Simulation summary

Calculations on WS<sub>3</sub> [Pm-3m] with DFT-PBE yield a density of 4.527 g/cm³, a mean distance to the nearest neighbour of 2.342 Å, a lattice constant a of 4.683 Å and a mean distance from the S site to its 2 nearest neighbours of 2.342 Å. With DFT-PBE, we obtain for rock-salt MgS (biaxially strained by +2.25% in the (111) plane) an electron effective mass of 0.35 electron masses. Calculations on Hf4TiC5 [R-3m] with DFT-PBEsol yield a volume of 11.8 Å³ per atom. Calculations on AgIn<sub>4</sub> [I4/mmm] with SevenNet-l3i5 (machine-learned potential) yield a formation energy of -0.01 eV per atom. With LAK, we obtain for CoRuCu [I4mm] a magnetic moment of 0.92 μB per atom. Calculations on Hf<sub>3</sub>Nb<sub>3</sub>C<sub>4</sub> [P3m1] (5 GPa) with DFT-PBE yield a density of states within about 0.2 eV of the Fermi level of 0.491 states/eV per atom. Calculations on SrCaHf<sub>2</sub>O<sub>6</sub> [Fm-3m] with MACE-MPA-0 (machine-learned potential) yield a shear modulus (Hill average) of 94.29 GPa, a Young's modulus (Hill average) of 238.1 GPa, an elastic constant C11 of 341.6 GPa, an elastic constant C12 of 80.24 GPa, an elastic constant C44 of 75.62 GPa and a Poisson's ratio (Hill average) of 0.263. Experimentally, Na3AuO2 (P42/mnm) has a volume of 17.97 Å³/atom (diffraction). With MACE-MPA-0+D3(BJ) (machine-learned potential), we obtain for Na<sub>3</sub>AuO<sub>2</sub> [R-3c] a volume of 15.6 Å³ per atom. Calculations on Y2ScNbO7 [Cm] with DFT-PBE yield a volume of 16.1 Å³ per atom. Calculations on Ge<sub>2</sub>Bi<sub>2</sub>S<sub>2</sub>Te<sub>3</sub> [Cm] with DFT-r2SCAN yield a calculated band gap of 0.80 eV. Calculations on MgLaScO4 [I4mm] (at 4 GPa) with GW (G0W0@PBE) yield a calculated band gap of 4.28 eV. Calculations on W2MoGeSi5 [Cm] with optB88-vdW yield a formation energy of -0.11 eV per atom. With DFT-r2SCAN, we obtain for WMo [Cmmm] a density of states within about 0.2 eV of the Fermi level of 0.485 states/eV per atom, a mean Fermi velocity of 8.142 10⁵ m/s, a shear modulus (Hill average) of 142.8 GPa, a Young's modulus (Hill average) of 369.2 GPa, an energy relative to the CsCl type structure of 5.77 meV/atom and a Poisson's ratio (Hill average) of 0.293. Calculations on a sheet of WTe2 with r2SCAN+SOC yield a mean in-plane Young's modulus of the sheet of 90.67 N/m. With DFT-PBEsol, we obtain for La<sub>2</sub>Hf<sub>2</sub>O<sub>7</sub> [Cmc2<sub>1</sub>] a hole mass (harmonic mean over directions) of 1.924 m_e. With DFT-PBE, we obtain for CoAgAl<sub>2</sub> [P4/mmm] a volume of 14.2 Å³ per atom.